VSi$_{2}$O$_{6}$ in C2/c
functional: r2SCAN+U
remark: the magnetic order is undecided
largest site-resolved magnetic moment: 0.79 μB
J$_{s}$: 0.11 T
energy gain of the FM state over the most stable alternative spin configuration: 0.0 meV per magnetic atom

BaBiO$_{2}$I in Pnma
functional: HSE06+D3, of the electrons alone, at long wavelengths
refraction index: 2.139
birefringence δ: 0.118

chalcopyrite BeCN$_{2}$
functional: r2SCAN
density: 3.34 g cm⁻³
cohesive energy (E$_{coh}$): 5.71 eV per atom

TaSe$_{3}$ (tantalum triselenide) in P2$_{1}$/m, wavelength: 633, thickness: 10
functional: r2SCAN
minimum ħω_p over polarizations: 0.96 eV
middle principal plasma frequency normalised by the highest: 0.41
R(633 nm): 40 %
−Re(ε)/Im(ε) at a wavelength of 633 nm: 0.00
color coordinate L*: 68
a*: 0.00

Cu$_{2}$GeO$_{3}$ in Cm
functional: Boltzmann equation in r2SCAN
relative coherence contribution to the lattice thermal conductivity at 300 K (BTE, r2SCAN): 3.79 %
κ$_{L}$,max/κ$_{L}$,min (r2SCAN, 300 K): 1.8
κ$_{lat}$ along the lowest-conductivity axis (T = 300 K, r²SCAN): 5.91 W/m-K
r2SCAN average phonon linewidth-to-frequency ratio at 300 K: 1.7 %
average lattice thermal conductivity at 300 K from the Boltzmann transport equation with r2SCAN: 7.52 W/m-K

MgAl$_{2}$SiN$_{4}$ in Cmc2$_{1}$
functional: a fit to the RPA's screening (on r2SCAN's bands)
screening wavenumber: 1.39 Å⁻¹

Gd$_{6}$Si$_{3}$B in Amm2
functional: r2SCAN
largest site-resolved magnetic moment: 7.45 μB
J$_{s}$: 2.35 T
magnitude of the spin polarisation of the Fermi-level density of states: 36 %
energy gain of the FM state over the most stable alternative spin configuration: 13 meV per magnetic atom

LiSr$_{6}$Ga$_{6}$TaO$_{18}$ in R$\bar{3}$, carriers: electrons
functional: HSE06 with spin-orbit coupling where it matters
electron effective mass m*: 0.42 m₀

GaCr$_{5}$Se$_{8}$ in C2/m
functional: r2SCAN
largest site-resolved magnetic moment: 2.96 μB
J$_{s}$: 0.58 T
energy gain of the FM state over the most stable alternative spin configuration: 6 meV per magnetic atom

Bi$_{4}$Te$_{5}$S in R$\bar{3}$m, temperature: 300, bands: hse06, carriers: electrons, doping: 19
functional: AMSET without the carriers' screening of phonons (r2SCAN's bands fitted to HSE06's, with spin-orbit coupling)
AMSET thermopower at n = 10¹⁹ cm⁻³ and T = 300 K: -155 uV/K
maximum n-type power factor along the best axis at 300 K (AMSET): 8.5 μW/(cm K²)
AMSET peak σS² along the most favourable axis divided by σS² along the least favourable axis at equal n-type doping and 300 K: 23.1

CsPbF$_{3}$ (caesium lead fluoride) in Amm2
functional: r2SCAN+rVV10
density: 6.06 g cm⁻³
energy relative to the most stable decomposition products: 16 meV atom⁻¹
cohesive energy (E$_{coh}$): 4.04 eV per atom
observed: CsPbF3 (Pm-3m): density = 6 g/cm³

LiCrTe$_{2}$ in I4$_{1}$/amd
functional: r2SCAN
density: 5.51 g cm⁻³
energy relative to the most stable decomposition products: 131 meV atom⁻¹
cohesive energy (E$_{coh}$): 3.02 eV per atom
total DOS at the Fermi energy: 0.37 per eV per atom

Na$_{3}$YSi$_{6}$O$_{15}$ in C2/m
functional: r2SCAN
computed smallest valence-to-conduction band separation at the same k-point: 5.46 eV

PbRh$_{2}$TiO$_{6}$ in C2/m
functional: r2SCAN
formation energy from the elements: -1.64 eV per atom

MgHf$_{3}$C$_{2}$N$_{2}$ in R$\bar{3}$m
functional: r2SCAN
modulus of elasticity in shear: 162 GPa
Young's modulus of elasticity: 388 GPa

Mg$_{2}$HfB$_{6}$ in P6/mmm
functional: r2SCAN
formation energy from the elements: -0.47 eV per atom

NaAl$_{4}$W$_{3}$Re$_{4}$O$_{27}$ in Pmc2$_{1}$, wavelength: 633, thickness: 10
functional: r2SCAN
⟨σ$_{abs}$⟩/V over the 700–1350 nm band for a small sphere in H₂O: 31.9 μm² per μm³
mean interband contribution to Im ε between 800 and 2500 nm: 5.2

Y$_{2}$MnTe$_{7}$ in Cmcm
functional: r2SCAN+rVV10
energy gain of the FM state over the most stable alternative spin configuration: -399 meV per magnetic atom

alpha-cadmium diphosphide
functional: Boltzmann equation in r2SCAN
relative coherence contribution to the lattice thermal conductivity at 300 K (BTE, r2SCAN): 0.56 %
max-to-min anisotropy ratio of the phonon thermal conductivity at 300 K from r²SCAN BTE calculations: 1.15
minimum over directions of the lattice thermal conductivity κ$_{l}$ at 300 K from r2SCAN Boltzmann transport: 8.75 W/m-K
r2SCAN BTE mode-averaged phonon linewidth normalized by frequency at 300 K: 1.06 %
average lattice thermal conductivity at 300 K from the Boltzmann transport equation with r2SCAN: 9.23 W/m-K
observed: CdP2 (P43212): thermal conductivity = 15 W/(m K) (single crystal, 300 K)

TbTeF in P213
functional: r2SCAN
K$_{0}$: 63 GPa

(0001) GeSb$_{2}$B$_{6}$N$_{6}$Te surface in P3
functional: r2SCAN+rVV10
surface energy per unit area: 0.14 J/m^2

K2BaNiO3 in P4/mmm
functional: r2SCAN+U
formation energy from the elements: -1.70 eV per atom

Ti$_{3}$NbC$_{2}$N$_{2}$ in P4/mmm
functional: r2SCAN
formation energy from the elements: -1.37 eV per atom

(110) PaRu$_{3}$C surface in Pm$\bar{3}$m
functional: r2SCAN+rVV10
electron work function: 3.93 eV

Y$_{3}$ScO$_{6}$ in R$\bar{3}$
functional: HSE06
largest principal value of the lattice thermal conductivity tensor at 300 K (HSE06): 12.59 W/m-K

Cs$_{4}$Cu$_{2}$Cd$_{5}$S$_{8}$ in C2
functional: r2SCAN
K$_{0}$: 24 GPa

SrW$_{2}$O$_{6}$ in C2/m
functional: r2SCAN+U
density: 7.07 g cm⁻³
energy relative to the most stable decomposition products: 80 meV atom⁻¹

InSn2SbO8 in Immm
functional: r2SCAN
pressure coefficient of the mean refractive index: -5.56 10⁻³ per GPa
largest stress-optical coefficient: 7.01 per TPa
max. AOFM for longitudinal acoustic waves: 4.09 10⁻¹⁵ s³/kg
maximum Brillouin figure of merit n⁷p²/(ρv): 393.4 10⁻⁹ m² s/kg

(100) Sn$_{5}$O$_{6}$ surface in P2$_{1}$/c
functional: r2SCAN+rVV10
surface energy per unit area: 0.21 J/m^2

HfTi4InGaC3 in R3m, (01-12) surface
functional: r2SCAN
surface energy per unit area: 1.99 J/m^2

Cu$_{12}$ZnAl$_{2}$GeS$_{16}$ in I$\bar{4}$2m
functional: r2SCAN, for the best-conducting or the mean polarisation
first plasmon energy E$_{p}$ (best-conducting or mean polarisation): 1.91 eV

(201) CaCo$_{2}$O$_{4}$ surface in P2$_{1}$/m, spin-restricted
functional: r2SCAN+rVV10
ionization potential: 3.77 eV